We ran r2SCAN on NbTa₂Si₃C₆ (P3m1, trigonal) and found that its lowest zone-centre optic mode frequency (negative when imaginary) is 46.25 cm⁻¹.

When Mg6AgGa (I4/mmm) is calculated with SevenNet-0 (machine-learned potential), the ΔHf is -0.1 eV per atom.

We ran r2SCAN on V₂Nb₃ (Fmmm, orthorhombic) (remark: doubtful: it relaxed to a cell whose proportions differ from the given one's by over 8%) and found that its average volume per atom is 16 Å^3/atom.

When ScGaAlN3 (I4mm) (+1.6% uniaxial strain along [001]) is calculated with r2SCAN, the mean ε_trans is -0.490 %.

We ran GLLB-SC on YTlSSe (P-6m2) (-2.4% uniaxial strain along [0001]) and found that its computed band gap is 2.5 eV.

When PdSe2 (Pa-3) is calculated with HISS, the computed band gap is 0.0 eV. When PdSe2 (Pbca) is measured, the band gap is 0.4 eV (thermal gap).

When CaPtAuIn (R3m) (on the lattice of SrPtAuIn) is calculated with r2SCAN+SOC, the mean density of states in a window of roughly ±0.2 eV centred on EF is 0.448 states/eV per atom and the mean magnitude of the group velocity on the Fermi surface is 7.247 10⁵ m/s.

We ran MACE-MPA-0 (machine-learned potential) on FeSb₂ (I4/mcm, tetragonal) and found that its average volume per atom is 20 Å^3/atom. Experimentally, FeSb2 (Pnnm) has a volume of 20.32 Å³/atom (diffraction).

When KLiZnS2 (I-4m2) is calculated with PBEsol (remark: without LO-TO splitting), the maximum zone-center phonon frequency (no LO-TO splitting) is 434 cm⁻¹.

We ran TM on Al₃Ga₂Ti (P4̄m2, tetragonal) and found that its ΔHf is -0.2 eV per atom.

When AlGaCdSSe₃ (P1, triclinic) ((001) plane strained biaxially by -1%) is calculated with SevenNet-0 (machine-learned potential) (remark: without LO-TO splitting), the maximum zone-center phonon frequency (no LO-TO splitting) is 385 cm⁻¹.

When Rh₄Nb₄SbP₃ (P4̄3m, cubic) is calculated with optB88-vdW, the average volume per atom is 18 Å^3/atom.

When wolframite-type MoNiO₄ (P2/c, monoclinic) ((010) plane strained biaxially by +2%) is calculated with HSE06 (remark: not the ground state), the computed band gap is 3.1 eV. In the lab, unstrained MoNiO4 (P2/c) shows a band gap of 1.7 eV (polycrystal, 295 K, optical reflectance edge).

When Al₃In₃Sb₂As₄ (P3m1, trigonal) is calculated with r2SCAN, the effective mass of electrons is 0.06 mₑ.

When MnAu₂GeS₄ (I4̄, tetragonal) (keeping the Ag₂MnGeS₄ lattice) is calculated with HSE06, the magnetization M is 0.0 μB/atom.

When In₂Y₂SeS₅ (Cm, monoclinic) is calculated with rVV10, the average volume per atom is 27 Å^3/atom.

When AlInSc₂N₄ (P4mm, tetragonal) is calculated with HSE06, the average volume per atom is 11 Å^3/atom.

When LaBa₃C₄ (I4/mmm, tetragonal) is calculated with HSE12s+SOC, the computed band gap is 0.0 eV.

When InMn₂SbO₆ (R3, rhombohedral) is calculated with TASK (remark: not the ground state), the magnetization M is 1.0 μB/atom.

When InZnTi₄O₂ (P6̄m2, hexagonal) is calculated with PBEsol, the C33 is 250.4 GPa, the C44 is 92.22 GPa, the ν_VRH is 0.284, the longitudinal sound velocity vl (polycrystalline) is 6.324 km s⁻¹, the shear sound speed (polycrystalline) is 3.472 km s⁻¹ and the Debye temperature ΘD from the average sound velocity is 486.1 K.

When Na2AgPO4 (I-42m) is calculated with PBEsol, the lowest zone-centre optic mode frequency (negative when imaginary) is 58.18 cm⁻¹, the average high-frequency dielectric constant is 2.979, the long-wavelength index of refraction (isotropic average) is 1.726 and the optical anisotropy Δn (ne − no) is -0.149.

When GaYSi₂ (P4/mmm, tetragonal) is calculated with r2SCAN, the average volume per atom is 18 Å^3/atom.

When PdNiTcSe₆ (P312, trigonal) is calculated with r2SCAN+rVV10, the lowest zone-centre optic mode frequency (negative when imaginary) is 57.64 cm⁻¹.

When V₂Mg₂O₇ (C2/m, monoclinic) (keeping the Cd₂V₂O₇ lattice) is calculated with M08-SO, the computed band gap is 7.6 eV.